Computed values

| formula | symmetry | system | functional | remark | calculated energy band gap [eV] | observed |
|---|---|---|---|---|---|---|
| tetragonal Sc2Pb2O5 | P4/mmm, no. 123 | in the Ba2Sc2O5 lattice | MN12-SX | - | 1.93 | - |
| monoclinic MnBPb | P21/m, no. 11 | magnetic configuration: parallel | DFT-HSE06 | - | 0.00 | - |
| rhombohedral Mo2PbIn2O8 | R-3m, no. 166 | - | AM05 | - | 2.22 | - |
| monoclinic GeBiSbSe4 | Pm, no. 6 | ordered, space group Pm, 56% unlike pairs | HLE17 | - | 0.34 | - |
| trigonal GeC | P3m1, no. 156 | at 4 GPa | HISS | - | 3.22 | - |
| rhombohedral MoAg2Br6 | R-3, no. 148 | uniaxial strain ε = -0.5% along [11-20] | rev-vdW-DF2 | - | 0.00 | - |
| TaSe2 | R-3m | +0.8% uniaxial strain along [1-100] | rev-vdW-DF2 | - | 0.00 | unstrained TaSe2 (P63/mmc): band gap 0 eV (a metal, no gap) |
| orthorhombic ZrPbO3 | Amm2, no. 38 | +3% shear, axes [100] and [010] | GW (G0W0@HSE06) | - | 3.99 | - |
| triclinic SnAg2BaSe3Te | P1, no. 1 | (001) in-plane biaxial strain of -2% | DFT-HSE06 | - | 1.01 | - |
| orthorhombic In5Ag3 | Pmmm, no. 47 | - | r2SCAN+SOC | - | 0.00 | - |
| trigonal Cr2ZrSe8 | P-3m1, no. 164 | - | PBEsol+DMFT | - | 0.00 | - |
| hexagonal CuPtSr2 | P63/mmc, no. 194 | - | DFT-HSE06 | - | 0.00 | - |
| monoclinic HgAu2SiSe3Te | Cm, no. 8 | - | DFT-HSE06 | - | 0.39 | - |
| orthorhombic Pt3Ir3Rh2 | C222, no. 21 | - | DFT-r2SCAN | - | 0.00 | - |
| α-O | C2/m | +2% uniaxial strain along [010], other dimensions held | BEEF-vdW | doubtful: a control may not isolate what it is meant to, or may not be quite as described | 1.71 | - |
| beta-FeB | Pnma, no. 62 | - | WC | - | 0.00 | band gap 0 eV (a metal, no gap) |
| Mg2MnIBr5 | Cm | spins alternating (001) planes | rVV10 | - | 1.89 | - |
| NbWMoSe6 | Cm | -3% biaxial strain in the (010) plane | HSE12 | - | 0.00 | - |
| orthorhombic Ag14RhCo | Cmmm, no. 65 | - | DFT (LDA) | - | 0.00 | - |
| cubic BaFeO3 | Pm-3m | - | TM | - | 0.00 | - |
| monoclinic Bi3PtNi | P21/m, no. 11 | uniaxial strain ε = +0.75% along [001] | HSE12s | - | 0.00 | - |
| orthorhombic Al5GaCo6 | Cmmm, no. 65 | (001) in-plane biaxial strain of +0.5% | DFT-HSE06 | - | 0.00 | - |
| PbSnBi2 | Fm-3m | - | DFT-HSE06 | - | 0.00 | - |
| trigonal ThLi2As2 | P-3m1, no. 164 | - | LDA+SOC | - | 0.90 | - |
| tetragonal ZnCd2Mg3Te6 | P-4m2, no. 115 | - | DFT-HSE06 | - | 2.33 | - |
| orthorhombic Ni3CoFe | Imm2, no. 44 | - | DFT-HSE06 | - | 0.00 | - |
| orthorhombic Ni5CoSi3 | Amm2, no. 38 | - | DFT-HSE06 | - | 0.00 | - |
| AlBN2 | R3m | - | QSGW | - | 5.41 | - |
| hexagonal Ni3Co3Fe | P63/m, no. 176 | (0001) in-plane biaxial strain of -2.4% | DFT-r2SCAN | - | 0.00 | - |
| orthorhombic AgPd2La2 | Cmmm, no. 65 | (001) in-plane biaxial strain of -1% | DFT-PBEsol | - | 0.00 | - |
| monoclinic AsSeCl | P21/m, no. 11 | - | HSEsol | - | 1.61 | - |
| tetragonal Zn2RhY3 | P4/mmm, no. 123 | - | MS-B86bl | - | 0.00 | - |